MoTiW2Se8 (space group Pmm2) was studied in r2SCAN+rVV10, where its lattice constant a equals 3.331 Å, its lattice constant b equals 12.97 Å, its lattice constant c equals 5.818 Å, its density equals 7.550 g/cm³, its mean distance to the nearest neighbour equals 2.530 Å and its shortest distance from Ti to its first shell of neighbours equals 2.520 Å.
ZnK4Sb2 (space group R-3m) was studied in r²SCAN, where its lattice constant a equals 6.002 Å, its lattice constant c equals 28.82 Å, its density equals 2.578 g/cm³, its mean distance to the nearest neighbour equals 3.108 Å, its shortest distance from Zn to its first shell of neighbours equals 2.472 Å and its longest distance from Zn to its first shell of neighbours equals 2.472 Å.
Within r²SCAN, rhombohedral FeLaO3 is found to have a lattice constant a of 5.611 Å, a lattice constant c of 13.44 Å, a density of 6.600 g/cm³, a mean distance to the nearest neighbour of 2.088 Å and a mean distance from La to its 9 nearest neighbours of 2.662 Å. Experimentally, FeLaO3 (orthorhombic, Pnma) has a density of 6.63 g/cm³.
In5N2PAs2 (space group Cm) was studied in r²SCAN, where its lattice constant a equals 13.11 Å, its lattice constant b equals 3.973 Å, its lattice constant c equals 9.749 Å, its density equals 5.927 g/cm³, its mean distance to the nearest neighbour equals 2.340 Å and its β of the conventional cell equals 120.2 °.
Cs2NiO2 (space group I4/mmm) was studied in HSE, where its lattice constant a equals 4.444 Å, its lattice constant c equals 13.63 Å, its density equals 4.399 g/cm³, its mean distance to the nearest neighbour equals 2.232 Å and its mean distance from Cs to its 5 nearest neighbours equals 3.143 Å. In experiments on it, a = 4.407, c = 13.561 Å (298 K, powder X-ray diffraction).
D022-GaMn3 (space group I4/mmm) (+2% uniaxial strain along [001]) was studied in r²SCAN, where its lattice constant a equals 3.796 Å, its lattice constant c equals 7.458 Å, its density equals 7.246 g/cm³, its mean distance to the nearest neighbour equals 2.661 Å, its shortest distance from Ga to its first shell of neighbours equals 2.661 Å and its longest distance from Ga to its first shell of neighbours equals 2.684 Å. Experiment gives unstrained GaMn3 (I4/mmm) a = 3.909, c = 7.098 Å (300 K, powder XRD). Experiment gives unstrained GaMn3 (tetragonal, I4/mmm) a density of 7184 kg/m³ (300 K, from X-ray cell).
Within HSE, Ga3AlBP5 (space group R3m) (-1.5% uniaxial strain along [11-20]) is found to have a lattice constant a of 3.738 Å, a lattice constant c of 46.36 Å, a density of 3.603 g/cm³, a mean distance to the nearest neighbour of 2.235 Å, a shortest distance from Ga to its first shell of neighbours of 2.311 Å and a longest distance from Ga to its first shell of neighbours of 2.359 Å.
Cs2TeCl4I2 (space group I4/mmm) (at 1.5 GPa) was studied in r²SCAN, where its lattice constant a equals 7.825 Å, its lattice constant c equals 10.10 Å, its density equals 4.238 g/cm³, its mean distance to the nearest neighbour equals 2.898 Å, its shortest distance from I to its first shell of neighbours equals 2.916 Å and its longest distance from I to its first shell of neighbours equals 2.916 Å.
AlZn2Cu3 (space group Cmmm) was studied in r²SCAN, where its lattice constant a equals 4.113 Å, its lattice constant b equals 12.34 Å, its lattice constant c equals 2.973 Å, its density equals 7.669 g/cm³ and its mean distance to the nearest neighbour equals 2.536 Å.
Within r²SCAN, AlBN2 (space group P-4m2) is found to have a lattice constant a of 2.797 Å, a lattice constant c of 8.200 Å, a density of 3.406 g/cm³, a mean distance to the nearest neighbour of 1.713 Å, a shortest distance from B to its first shell of neighbours of 1.643 Å and a longest distance from B to its first shell of neighbours of 1.648 Å.
Within r²SCAN, AlB3P4 (space group Cm) is found to have a lattice constant a of 11.22 Å, a lattice constant b of 3.347 Å, a lattice constant c of 5.920 Å, a density of 2.776 g/cm³, a mean distance to the nearest neighbour of 2.013 Å and a β of the conventional cell of 99.44 °.
zinc-blende ZnSe (space group F-43m) was studied in r²SCAN, where its lattice constant a equals 5.666 Å, its density equals 5.271 g/cm³, its mean distance to the nearest neighbour equals 2.453 Å and its mean distance from Zn to its 4 nearest neighbours equals 2.453 Å. As measured, it has a = 5.67 Å (298 K) and a density of 5.262 g/cm³ (zincblende).
Al4AsSb3 (space group Amm2) was studied in r²SCAN, where its lattice constant a equals 4.285 Å, its lattice constant b equals 8.572 Å, its lattice constant c equals 12.11 Å, its density equals 4.091 g/cm³, its mean distance to the nearest neighbour equals 2.577 Å and its shortest distance from Al to its first shell of neighbours equals 2.512 Å.
Within r²SCAN, SiSn (space group Pmma) (at 8 GPa) is found to have a lattice constant a of 4.022 Å, a lattice constant b of 4.124 Å, a lattice constant c of 5.873 Å, a density of 5.005 g/cm³, a mean distance to the nearest neighbour of 2.432 Å and a shortest distance from Si to its first shell of neighbours of 2.349 Å.
BiSeBr (space group P6_3mc) was studied in HSE06+D3, where its lattice constant a equals 4.134 Å, its lattice constant c equals 13.11 Å, its density equals 6.296 g/cm³ and its mean distance to the nearest neighbour equals 2.905 Å. In experiments on BiSeBr (Pnma), the density is 6.94 g/cm³ (298 K, X-ray).
Cu2ZnSnS4 (space group I-42m) was studied in r²SCAN, where its lattice constant a equals 5.404 Å, its lattice constant c equals 10.85 Å, its density equals 4.604 g/cm³, its mean distance to the nearest neighbour equals 2.320 Å and its mean distance from Cu to its 4 nearest neighbours equals 2.296 Å. In the lab, Cu2ZnSnS4 (I-42m) shows a = 5.427, c = 10.848 Å (kesterite, powder, X-ray diffraction) and a density of 4.54 g/cm³ (kesterite, powder, measured density, not X-ray, direct density measurement).
FeSi-type RuGe (+2% uniaxial strain along [111]) was studied in r²SCAN, where its lattice constant a equals 4.875 Å, its density equals 9.963 g/cm³, its mean distance to the nearest neighbour equals 2.454 Å, its shortest distance from Ru to its first shell of neighbours equals 2.448 Å, its longest distance from Ru to its first shell of neighbours equals 3.025 Å and its mean transverse strain equals -0.451 %. When unstrained RuGe (FeSi type, P213) is measured, a = 4.846 Å (x-ray diffraction).
K2PdF6 (space group P-3m1) was studied in r²SCAN, where its lattice constant a equals 5.709 Å, its lattice constant c equals 4.616 Å, its density equals 3.805 g/cm³ and its mean distance to the nearest neighbour equals 2.119 Å. As measured, K2PdF6 (P-3m1) has a = 5.717, c = 4.667 Å (trigonal).
AuPdRhZr (space group Pmmm) (-0.8% uniaxial strain along [010]) was studied in r²SCAN, where its lattice constant a equals 3.841 Å, its lattice constant b equals 3.987 Å, its lattice constant c equals 4.242 Å, its density equals 12.71 g/cm³, its mean distance to the nearest neighbour equals 2.768 Å and its shortest distance from Zr to its first shell of neighbours equals 2.768 Å.
Within HSE, Sr2CN2F2 (space group P-3m1) (-0.5% uniaxial strain along [1-100]) is found to have a lattice constant a of 4.030 Å, a lattice constant c of 8.372 Å, a density of 3.560 g/cm³, a mean distance to the nearest neighbour of 1.951 Å, a shortest distance from Sr to its first shell of neighbours of 2.494 Å and a longest distance from Sr to its first shell of neighbours of 2.647 Å.
rhombohedral NbKO3 (space group R3m) was studied in GGA-PBEsol, where its lattice constant a equals 5.656 Å, its lattice constant c equals 6.945 Å, its density equals 4.659 g/cm³ and its mean distance to the nearest neighbour equals 2.073 Å. Experiment gives NbKO3 (orthorhombic, Amm2) a density of 4.617 g/cm³.
TiAs (space group P-6m2) was studied in r²SCAN, where its lattice constant a equals 3.485 Å, its lattice constant c equals 3.344 Å, its density equals 5.799 g/cm³, its mean distance to the nearest neighbour equals 2.616 Å, its shortest distance from As to its first shell of neighbours equals 2.616 Å and its longest distance from As to its first shell of neighbours equals 2.616 Å.
Within HSE, γ-Si3N4 is found to have a lattice constant a of 7.711 Å, a density of 4.064 g/cm³, a mean distance to the nearest neighbour of 1.799 Å, a shortest distance from Si to its first shell of neighbours of 1.769 Å and a longest distance from Si to its first shell of neighbours of 1.872 Å. In the lab, Si3N4 (Fd-3m) shows a = 7.734 Å (γ (cubic spinel), synchrotron radiation) and a density of 4.03 g/cm³ (γ, spinel).
AlIn2ScN4 (space group R3m) (+1% biaxial strain in the (0001) plane) was studied in GGA-PBEsol, where its lattice constant a equals 3.191 Å, its lattice constant c equals 30.73 Å, its density equals 6.575 g/cm³, its mean distance to the nearest neighbour equals 2.219 Å, its shortest distance from Sc to its first shell of neighbours equals 2.226 Å and its longest distance from Sc to its first shell of neighbours equals 2.237 Å.
Within r²SCAN, Zn2CdS3 (space group I-4m2) (+0.75% biaxial strain in the (001) plane) is found to have a lattice constant a of 3.931 Å, a lattice constant c of 16.68 Å, a density of 4.372 g/cm³, a mean distance to the nearest neighbour of 2.379 Å, a shortest distance from Cd to its first shell of neighbours of 2.527 Å and a longest distance from Cd to its first shell of neighbours of 2.527 Å.
Cd2CaAs2 (space group P-3m1) was studied in GGA-PBEsol, where its lattice constant a equals 4.378 Å, its lattice constant c equals 7.082 Å, its density equals 5.858 g/cm³ and its mean distance to the nearest neighbour equals 2.761 Å. When it is measured, a = 4.391, c = 7.184 Å (diffraction) and the density is 5.74 g/cm³ (CaAl2Si2 type, X-ray density, X-ray diffraction).
Within r²SCAN, hafnon (HfSiO4) is found to have a lattice constant a of 6.582 Å, a lattice constant c of 5.972 Å, a density of 6.947 g/cm³ and a mean distance to the nearest neighbour of 1.705 Å. In experiments on it, a = 6.569, c = 5.967 Å (zircon) and the density is 6.95 g/cm³ (zircon type (hafnon), synthetic).
La2CuAl (space group Pmm2) was studied in GGA-PBEsol, where its lattice constant a equals 3.638 Å, its lattice constant b equals 4.740 Å, its lattice constant c equals 5.481 Å, its density equals 6.471 g/cm³ and its mean distance to the nearest neighbour equals 2.948 Å.
Within r²SCAN, ZnMg3Se4 (space group R-3m) (at 10 GPa) is found to have a lattice constant a of 3.698 Å, a lattice constant c of 36.22 Å, a density of 5.274 g/cm³, a mean distance to the nearest neighbour of 2.607 Å, a shortest distance from Se to its first shell of neighbours of 2.584 Å and a longest distance from Se to its first shell of neighbours of 2.632 Å.
Within r²SCAN, Al4PAs2Sb (space group I-42m) is found to have a lattice constant a of 5.755 Å, a lattice constant c of 11.46 Å, a density of 3.590 g/cm³ and a mean distance to the nearest neighbour of 2.439 Å.
Within r²SCAN, Co2RuSi2 (space group I4/mmm) (-1% biaxial strain in the (001) plane) is found to have a lattice constant a of 3.446 Å, a lattice constant c of 10.12 Å, a density of 7.605 g/cm³, a mean distance to the nearest neighbour of 2.300 Å, a shortest distance from Co to its first shell of neighbours of 2.201 Å and a longest distance from Co to its first shell of neighbours of 2.437 Å.
GaGeTe (space group C2/m) was studied in rVV10, where its lattice constant a equals 7.188 Å, its lattice constant b equals 4.161 Å, its lattice constant c equals 11.94 Å, its density equals 5.124 g/cm³, its mean distance to the nearest neighbour equals 2.562 Å and its mean distance from Te to its 3 nearest neighbours equals 2.719 Å. Experimentally, GaGeTe (rhombohedral, R-3m) has a density of 5.46 g/cm³ (calculated from lattice parameters, X-ray).